{"formula": "wurtzite Si₀.₅Ge₀.₅", "xc": "HSEsol", "calculated smallest direct gap [eV]": 0.978}
{"formula": "intermetallic CaCdCo₅Zn₅", "sg": "P3m1", "xc": "r2SCAN meta-GGA", "density of states within about 0.4 eV of the Fermi level [states/eV per atom]": 0.696, "spin polarisation near the Fermi level [%]": -52.83, "largest spin moment on one atom [μB]": 1.840}
{"formula": "CoFePt2Ni4", "sg": "Pmmm", "case": "+1.6% biaxial strain in the (001) plane, other dimensions held", "xc": "DFT (PBE)", "density of states within about 0.2 eV of the Fermi level [states/eV per atom]": 1.199, "spin polarisation near the Fermi level [%]": -68.05, "largest spin moment on one atom [μB]": 2.959}
{"formula": "FeNiB₂ (iron nickel boride)", "sg": "Cm", "xc": "DFT (PBEsol)", "volume [Å³ per atom]": 8}
{"formula": "Na3PaF8", "sg": "I4/mmm", "case": "+2.4% uniaxial strain along [001]", "xc": "r2SCAN meta-GGA", "mean transverse strain [%]": -0.394}
{"formula": "intermetallic FeCu₃", "sg": "P4/mmm", "case": "under biaxial strain of +1.2% in the (001) plane", "xc": "DFT (PBEsol)", "lattice constant a [Å]": 3.575, "lattice constant c [Å]": 3.615, "density [g/cm³]": 8.859, "mean distance to the nearest neighbour [Å]": 2.528, "shortest distance from Fe to its first shell of neighbours [Å]": 2.528, "longest distance from Fe to its first shell of neighbours [Å]": 2.542}
{"formula": "intermetallic CoAl", "sg": "Cm", "case": "under biaxial strain of +2% in the (010) plane", "xc": "SevenNet-0 (machine-learned potential)", "energy relative to the unstrained cell [meV/atom]": 4.885, "mean in-plane stress, positive in tension [GPa]": 3.298}
{"formula": "cubic WO₃", "case": "+1.6% axial strain in the [001] direction", "xc": "DFT-LDA", "remark": "doubtful", "lowest optical phonon at the zone centre (negative if imaginary) [cm⁻¹]": -320.5}
{"formula": "LuYIr₆B₄ (lutetium yttrium iridium boride)", "sg": "P6/mmm", "xc": "DFT (PBEsol)", "volume [Å³ per atom]": 13}
{"formula": "ordered Mg₀.₄Zn₀.₆O", "sg": "R3m", "case": "pressurized to 8 GPa", "xc": "DFT (PBE)", "change in volume [%]": -5.563}
{"formula": "L10 PdFe", "sg": "P4/mmm", "xc": "EAM (force field)", "lowest optical phonon at the zone centre (negative if imaginary) [cm⁻¹]": 170.3}
{"formula": "Si₅C₃", "sg": "Cm", "case": "shear strain of +2.25% between the [001] and [010] directions", "xc": "non-SCC DFTB (tight binding)", "energy relative to the unstrained cell [meV/atom]": 1.815, "shear stress [GPa]": 1.405}
{"formula": "ZrO₂ (zirconium oxide)", "sg": "Pbcn", "xc": "DFT (PBE)", "calculated band gap [eV]": 4.2, "experiment": "ZrO2 (phase not stated): band gap 5.8 eV"}
{"formula": "VO₂ (vanadium oxide)", "sg": "Pmc2₁", "case": "+4.5% biaxial (001) strain at constant perpendicular cell length", "xc": "DFT (PBE)", "remark": "not the ground state", "mean distance to the nearest neighbour [Å]": 1.843, "shortest distance from V to its first shell of neighbours [Å]": 1.778, "longest distance from V to its first shell of neighbours [Å]": 2.125}
{"formula": "Sr₃Ru₂S₇ (strontium ruthenium sulfide)", "sg": "C2/m", "xc": "r2SCAN meta-GGA", "remark": "doubtful: it includes the strain energy of another functional's geometry", "formation energy [eV per atom]": -1.2}
{"formula": "SrAg₄PBi", "sg": "R3m", "xc": "SevenNet-0 (machine-learned potential)", "volume [Å³ per atom]": 23}
{"formula": "YAlO3", "sg": "R32", "case": "at 8 GPa", "xc": "HSE06 hybrid DFT", "calculated band gap [eV]": 6.0}
{"formula": "SrMg2As2", "sg": "P-3m1", "xc": "HSE06@PBE", "calculated band gap [eV]": 2.0}
{"formula": "LaYO₃ (lanthanum yttrium oxide)", "sg": "P3m1", "case": "under biaxial strain of -1.2% in the (0001) plane", "xc": "PET-OMat-S (machine-learned potential)", "energy relative to the unstrained cell [meV/atom]": 3.448, "mean in-plane stress, positive in tension [GPa]": -3.059}
{"formula": "Sr₂NCl", "sg": "R-3m", "case": "under biaxial strain of -4.5% in the (0001) plane", "xc": "HSE06@PBE", "calculated band gap [eV]": 3.0}
{"formula": "beta-Si₃N₄", "sg": "P6₃/m", "case": "under biaxial strain of -0.5% in the (10-10) plane", "xc": "GFN1-xTB (tight binding)", "volume [Å³ per atom]": 11, "experiment": "unstrained Si3N4 (P63/m): volume 10.39 Å³/atom (200 K, diffraction)"}
{"formula": "intermetallic W₁₂Pt₂AgAl", "sg": "P2/m", "xc": "MACE-MPA-0 (machine-learned potential)", "volume [Å³ per atom]": 16}
{"formula": "Sc₂GaY₂N₅ (scandium gallium yttrium nitride)", "sg": "I4/mmm", "case": "-0.5% axial strain in the [100] direction", "xc": "PET-MAD-S 1.6 (machine-learned potential)", "volume [Å³ per atom]": 13}
{"formula": "PdNiGe₂ (palladium nickel germanide)", "sg": "Pmc2₁", "case": "under biaxial strain of -3% in the (001) plane", "xc": "DFT (PBEsol)", "density of states within about 0.2 eV of the Fermi level [states/eV per atom]": 0.281, "energy relative to the unstrained cell [meV/atom]": 13.08, "mean in-plane stress, positive in tension [GPa]": -4.673}